Calculated properties

crystal  space group  system  method  remark  result  observed
triclinic Rb4Ag2As2SeS7  P1  well-separated dopants  AM05  -  theoretical largest gap near EF 1.497 eV; theoretical gap between the highest occupied and lowest unoccupied levels 1.497 eV  -
monoclinic TaOCl2Br  C2/m  -  DFT (LDA)  -  theoretical largest gap near EF 2.656 eV; theoretical gap between the highest occupied and lowest unoccupied levels 2.656 eV  -
magnesium aluminum oxide spinel  Fd-3m  Mo_Al, 1 out of 16  DD-RSH-CAM  -  theoretical largest gap near EF 6.413 eV; theoretical gap between the highest occupied and lowest unoccupied levels 6.413 eV; net spin magnetization integrated over the cell 3 Bohr magnetons  -
trigonal MgCd2HgS4  P3m1  -  DFT-HSE06  -  theoretical largest gap near EF 1.758 eV; theoretical gap between the highest occupied and lowest unoccupied levels 1.758 eV  -
Cu2NiSiO5  C2/m  neutral Ni interstitial, 36-atom cell  HSEsol  doubtful: the run may have ended in a false, metastable or unconverged electronic or spin state  theoretical largest gap near EF 1.919 eV; theoretical gap between the highest occupied and lowest unoccupied levels 1.919 eV; net spin magnetization integrated over the cell 14 Bohr magnetons  -
rhombohedral MgPbF6  R-3  Bi_Pb, 1 out of 4  DFT-HSE06  -  theoretical largest gap near EF 4.034 eV; theoretical gap between the highest occupied and lowest unoccupied levels 1.447 eV; net spin magnetization integrated over the cell 1 Bohr magnetons; highest spin moment of any atom 0.207 Bohr magnetons  -
Na3Mg2BiO6  C2/m  Rb substituting for Na (site 1 of 2), 1 in 12  DFT-PBEsol  -  theoretical largest gap near EF 2.524 eV; theoretical gap between the highest occupied and lowest unoccupied levels 1.904 eV  -
monoclinic ordered In0.2Ga0.8N  Cm  Al_Ga (site 3 of 4), 1 out of 12  PBE0-1/3  -  theoretical largest gap near EF 3.785 eV; theoretical gap between the highest occupied and lowest unoccupied levels 3.785 eV  In0.2Ga0.8N (alloy, P63mc): band gap = 2.4 eV (film, 298 K, n-type, corrected for Fermi energy using interpolated electron mass, resonant Raman scattering)
2H-CuAlO2  P63/mmc  Ti substituting for Al, 1 in 18  HISS  doubtful  theoretical largest gap near EF 3.790 eV  -
monoclinic W2Mo3S5Se5  Cm  neutral Se_Mo (next to 1 S and 5 Se), 30-atom host supercell  HSE06+D3(BJ)  -  theoretical largest gap near EF 0.484 eV; theoretical gap between the highest occupied and lowest unoccupied levels 0.304 eV  -
ilmenite-type ZnSnO3  R-3  Sc substituting for Sn, 12.5% Sc  DFT-HSE06  -  theoretical largest gap near EF 3.170 eV; theoretical gap between the highest occupied and lowest unoccupied levels 0.000 eV; net spin magnetization integrated over the cell 1 Bohr magnetons; highest spin moment of any atom 0.175 Bohr magnetons  undoped ZnSnO3 (R-3): band gap = 3.7 eV (powder, optical absorption)
rhombohedral InGaZnO4 (indium gallium zinc oxide)  R3m  Zr_Zn, 1 out of 7  DFT-PBEsol  -  theoretical largest gap near EF 1.238 eV; theoretical gap between the highest occupied and lowest unoccupied levels 0.000 eV  undoped InGaZnO4 (R-3m): band gap = 3.27 eV (powder, optical gap)
Mg2HgZn3Te6  P3m1  neutral Te vacancy (site 3 of 6), 36-atom cell  DFT-HSE06  -  theoretical largest gap near EF 2.131 eV; theoretical gap between the highest occupied and lowest unoccupied levels 2.131 eV  -
rhombohedral Lu2C3N6  R32  S_N, 1 out of 24  HSE12  doubtful: the cell isn't fully relaxed  theoretical largest gap near EF 2.656 eV; theoretical gap between the highest occupied and lowest unoccupied levels 2.656 eV; net spin magnetization integrated over the cell 1 Bohr magnetons; highest spin moment of any atom 0.171 Bohr magnetons  -
trigonal PbHgSSe  P3m1  Ga_Pb, 1 out of 9  DFT-r2SCAN  -  theoretical largest gap near EF 1.036 eV; theoretical gap between the highest occupied and lowest unoccupied levels 0.000 eV  -
2H-YCuO2  P63/mmc  Ta_Y, 12.5% Ta doping  HSE03  doubtful: the moment doesn't fit the electron count, so bands are partly filled on this k-mesh  theoretical largest gap near EF 1.881 eV; theoretical gap between the highest occupied and lowest unoccupied levels 0.000 eV; net spin magnetization integrated over the cell 1.5 Bohr magnetons; highest spin moment of any atom 0.672 Bohr magnetons  undoped YCuO2 (phase not stated): optical gap = 3.5 eV
trigonal In7GaSe6S2  P3m1  -  DD-r2SCANH  -  theoretical largest gap near EF 1.556 eV; theoretical gap between the highest occupied and lowest unoccupied levels 1.556 eV  -
enargite-type copper selenophosphate  -  Ni_P, 1 out of 4  DFT-HSE06  -  theoretical largest gap near EF 0.305 eV  undoped Cu3PSe4 (Pmn21): band gap = 1.35 eV (optical band gap)
ScIn2Ga2N5  Cm  neutral In interstitial, 30-atom cell  DFT-r2SCAN  -  theoretical largest gap near EF 0.635 eV; theoretical gap between the highest occupied and lowest unoccupied levels 0.000 eV  -
rhombohedral arsenic(III) telluride  -  P_As, 1 out of 14  HSE06+D3(BJ)  -  theoretical largest gap near EF 0.289 eV; theoretical gap between the highest occupied and lowest unoccupied levels 0.289 eV  undoped As2Te3 (C2/m): band gap = 1.0 eV (298 K)
orthorhombic Ta2O5 (tantalum(V) oxide)  Cmmm  Er_Ta, 1 out of 12  DFT-HSE06  doubtful  theoretical largest gap near EF 2.757 eV  undoped Ta2O5 (phase not stated): band gap = 4.0 eV (approximate)
triclinic Na4MoN2O2  P-1  -  r2SCANh  -  theoretical largest gap near EF 3.381 eV; theoretical gap between the highest occupied and lowest unoccupied levels 3.381 eV  -
rhombohedral Cd2Zn5S6Se  R3m  -  DFT-r2SCAN  -  theoretical largest gap near EF 1.260 eV; theoretical gap between the highest occupied and lowest unoccupied levels 1.260 eV  -
rhombohedral Cd5ZnS5Se  R3  Br_S (site 3 of 3), 1 out of 10  DFT-HSE06  -  theoretical largest gap near EF 1.761 eV; theoretical gap between the highest occupied and lowest unoccupied levels 0.000 eV  -